First-principles data

DFT-PBEsol run on SrPbSe2 [P4/mmm] finished: average electron effective mass = 0.13 mₑ
DFT-PBEsol run on KNa2CdH5 [Immm, #71] finished: directionally averaged hole effective mass (harmonic mean) = 0.448 mₑ, Hill shear modulus = 15.75 GPa, VRH-averaged elastic modulus E = 39.86 GPa, isotropic Poisson ratio (VRH) = 0.265, polycrystalline P-wave velocity = 4.361 km/s
MACE-MPA-0 (machine-learned potential) run on In4Al2NAs5 [Pm, #6] finished: compression modulus = 65 GPa
rev-vdW-DF2 run on Hf3TeSe5 [P31m] finished: cell volume per atom = 26.4 A^3/atom
DFT-r2SCAN run on anatase TiO2, under +3% shear between [001] and [100] (remark: without LO-TO splitting) finished: highest phonon wavenumber at q = 0 (without LO–TO splitting) = 633 1/cm; vs measured: unstrained TiO2 (anatase, I41/amd): highest zone-centre phonon 639 cm⁻¹ (powder, Raman)
DFT-PBEsol run on ordered Mg0.125Cd0.5Hg0.375Te [P3m1, #156] finished: Hill shear modulus = 13.00 GPa, VRH-averaged elastic modulus E = 35.23 GPa, elastic modulus C11 = 59.36 GPa, elastic modulus C12 = 34.47 GPa, elastic modulus C13 = 27.02 GPa, elastic modulus C33 = 68.14 GPa
DFT-r2SCAN run on SrCa2O3 [P-3m1, #164] finished: a-axis lattice constant = 3.474 Å, length of lattice vector c = 8.535 Å, density = 4.016 g/cc, average nearest-neighbor distance ⟨dNN⟩ = 2.443 Å
DFT-r2SCAN run on CsIBr6 [R-3m, #166] finished: theoretical lowest direct band-gap energy E_dir = 1.598 eV